Simulation summary

| compound | symmetry | system | observed | functional | remark | result |
|---|---|---|---|---|---|---|
| orthorhombic V2Hf2CN2 | Imm2, orthorhombic | - | - | BEEF-vdW | - | average DOS within approximately ±0.2 eV of the Fermi level 0.606 states/eV per atom |
| trigonal PbGe3C2 | P3m1, trigonal | under 5 GPa | - | HSE06 | doubtful | average DOS within approximately ±0.2 eV of the Fermi level 0.118 states/eV per atom |
| hexagonal Co3ScB2 | P6/mmm, hexagonal | +3% strain applied along the [11-20] axis | - | r2SCAN+rVV10 | - | average DOS within approximately ±0.2 eV of the Fermi level 0.509 states/eV per atom; energy relative to the unstrained structure 8.138 meV per atom; uniaxial stress (tension positive) 8.623 GPa |
| Pt3Ag2Cu | P-3m1 | - | - | r2SCAN | - | average DOS within approximately ±0.2 eV of the Fermi level 0.383 states/eV per atom; isotropically averaged Drude plasma energy 7.024 eV; free-carrier plasma energy in the ab plane 7.785 eV; c-axis unscreened plasma energy 5.176 eV; bulk resistivity × MFP, directional mean 8.705 10⁻¹⁶ Ω m²; bulk resistivity × MFP, basal plane 7.133 10⁻¹⁶ Ω m² |
| tetragonal CdPd2Ti | P4/mmm, tetragonal | cell parameters taken from TiPd2In | - | HISS | - | average DOS within approximately ±0.2 eV of the Fermi level 0.536 states/eV per atom; mean carrier speed at the Fermi energy 4.857 10⁵ m/s |
| rhombohedral GaCoBa2 | R3m, rhombohedral | cell parameters taken from Ba2PtGa | - | WC | - | average DOS within approximately ±0.2 eV of the Fermi level 1.217 states/eV per atom |
| tetragonal SnZn2SrGe | I4mm, tetragonal | cell parameters taken from SrZn2GaGe | - | PBEsol | - | average DOS within approximately ±0.2 eV of the Fermi level 0.332 states/eV per atom; isotropically averaged Drude plasma energy 4.273 eV; free-carrier plasma energy in the ab plane 4.466 eV; c-axis unscreened plasma energy 3.858 eV; bulk resistivity × MFP, directional mean 19.81 10⁻¹⁶ Ω m²; bulk resistivity × MFP, basal plane 19.61 10⁻¹⁶ Ω m² |
| orthorhombic CuLa2C | Immm, orthorhombic | cell parameters taken from La2RuC | - | PBEsol | - | average DOS within approximately ±0.2 eV of the Fermi level 0.840 states/eV per atom; mean carrier speed at the Fermi energy 3.045 10⁵ m/s; isotropically averaged Drude plasma energy 3.258 eV; bulk resistivity × MFP, directional mean 18.19 10⁻¹⁶ Ω m² |
| TiSn2Se6 | C2/m | -3% biaxial strain in the (001) plane | - | LDA | - | average DOS within approximately ±0.2 eV of the Fermi level 0.308 states/eV per atom; energy relative to the unstrained structure 12.83 meV per atom; mean in-plane stress (negative in compression) -3.035 GPa |
| In5PSb4 | R3m | -3% biaxial strain in the (0001) plane | - | LDA | - | average DOS within approximately ±0.2 eV of the Fermi level 0.051 states/eV per atom |
| ZrIn3 | I4/mmm | - | - | PBEsol | - | average DOS within approximately ±0.2 eV of the Fermi level 0.355 states/eV per atom; mean carrier speed at the Fermi energy 6.297 10⁵ m/s |
| orthorhombic Ni2RhCa2 | Immm, orthorhombic | - | - | TM | - | average DOS within approximately ±0.2 eV of the Fermi level 0.633 states/eV per atom |
| tetragonal Mo3RuNb4 | P4/mmm, tetragonal | - | - | HSE06 | - | average DOS within approximately ±0.2 eV of the Fermi level 0.457 states/eV per atom |
| orthorhombic NbReB2 | Amm2, orthorhombic | - | - | HSE06 | - | average DOS within approximately ±0.2 eV of the Fermi level 0.333 states/eV per atom; mean carrier speed at the Fermi energy 6.981 10⁵ m/s; Voigt–Reuss–Hill shear modulus 195.9 GPa; aggregate Young's modulus Y (VRH) 492.0 GPa; Poisson's ratio (Hill) 0.256; longitudinal sound speed in the polycrystalline material 7.069 km/s |
| orthorhombic W2TaHfC4 | Cmmm, orthorhombic | cell parameters taken from HfTaNb2C4 | - | r2SCAN+SOC | - | average DOS within approximately ±0.2 eV of the Fermi level 0.367 states/eV per atom |
| orthorhombic CrMo3 | Immm, orthorhombic | (001) plane strained biaxially by +1% | - | LDA | - | average DOS within approximately ±0.2 eV of the Fermi level 0.696 states/eV per atom; mean carrier speed at the Fermi energy 5.866 10⁵ m/s |
| cubic CdAg3 | Pm-3m, cubic | - | - | MS2 | - | average DOS within approximately ±0.2 eV of the Fermi level 0.264 states/eV per atom; mean carrier speed at the Fermi energy 12.85 10⁵ m/s |
| L12 FePt3 | Pm-3m | - | ordered moment 3.3 μB (Cu3Au type, for Fe, atomically ordered, neutron diffraction) | HSE06 | not the ground state | average DOS within approximately ±0.2 eV of the Fermi level 0.335 states/eV per atom; near-E_F spin polarization -22.31 %; largest local magnetic moment (spin contribution) 3.852 μ_B |
| Cu3PS4 | P-43m | on the lattice of Cu3PSe4 | - | vdW-DF3-opt1 | - | average DOS within approximately ±0.2 eV of the Fermi level 0.363 states/eV per atom |
| tetragonal V2ZrHfGe2 | I4mm, tetragonal | - | - | BLYP | - | average DOS within approximately ±0.2 eV of the Fermi level 0.580 states/eV per atom |
| delta′-niobium nitride | - | under 5 GPa | NbN (hexagonal epsilon-NbN, P63/mmc) at ambient pressure: shear modulus 200.5 GPa (ceramic, 300 K, ultrasonic interferometry); NbN (hexagonal) at ambient pressure: Young's modulus 480 GPa | PBEsol | - | average DOS within approximately ±0.2 eV of the Fermi level 0.200 states/eV per atom; mean carrier speed at the Fermi energy 4.856 10⁵ m/s; Voigt–Reuss–Hill shear modulus 219.7 GPa; aggregate Young's modulus Y (VRH) 548.7 GPa; C11 648.2 GPa; C12 245.7 GPa |
| hexagonal InNi2Mg | P63/mmc, hexagonal | - | - | MS-PBEl | doubtful | average DOS within approximately ±0.2 eV of the Fermi level 0.618 states/eV per atom |
| monoclinic TiZr3P2Se4 | Pm, monoclinic | - | - | r2SCAN+D3(BJ) | doubtful | average DOS within approximately ±0.2 eV of the Fermi level 0.385 states/eV per atom |
| cubic Ir7Co | Fm-3m, cubic | - | - | vdW-DF2 | - | average DOS within approximately ±0.2 eV of the Fermi level 1.188 states/eV per atom; near-E_F spin polarization 12.58 %; largest local magnetic moment (spin contribution) 1.526 μ_B |
| trigonal In4NSb3 | P3m1, trigonal | - | - | r2SCAN | - | average DOS within approximately ±0.2 eV of the Fermi level 0.165 states/eV per atom |
| MgTaIr2 | I4/mmm | - | - | HISS | - | average DOS within approximately ±0.2 eV of the Fermi level 0.174 states/eV per atom; mean carrier speed at the Fermi energy 9.923 10⁵ m/s |
| trigonal ReWS3Te | P3m1, trigonal | under +3.38% shear between [0001] and [1-100] | - | r2SCAN+D3(BJ) | - | average DOS within approximately ±0.2 eV of the Fermi level 0.383 states/eV per atom; energy relative to the unstrained structure 0.942 meV per atom; τ_shear 0.433 GPa |
| orthorhombic CuBa2O3 | Immm, orthorhombic | -1% strain applied along the [001] axis | - | PBEsol | - | average DOS within approximately ±0.2 eV of the Fermi level 0.114 states/eV per atom; energy relative to the unstrained structure 0.703 meV per atom; uniaxial stress (tension positive) -1.382 GPa |
| cubic NiSiGe | F-43m, cubic | cell parameters taken from NiAlGe | - | optB88-vdW | - | average DOS within approximately ±0.2 eV of the Fermi level 0.359 states/eV per atom; mean carrier speed at the Fermi energy 7.770 10⁵ m/s; largest local magnetic moment (spin contribution) 0.000 μ_B |
| RuCuAl4 | R-3m | - | - | HSE06 | - | average DOS within approximately ±0.2 eV of the Fermi level 0.300 states/eV per atom |
| tetragonal Pt2PdFe | P4/mmm, tetragonal | -1.5% strain applied along the [110] axis | - | N12 | - | average DOS within approximately ±0.2 eV of the Fermi level 1.157 states/eV per atom; largest local magnetic moment (spin contribution) 3.032 μ_B; energy relative to the unstrained structure 2.812 meV per atom; uniaxial stress (tension positive) -4.247 GPa |
| monoclinic ZrHfSe2Te2 | C2/m, monoclinic | - | - | rev-vdW-DF2 | - | average DOS within approximately ±0.2 eV of the Fermi level 0.147 states/eV per atom |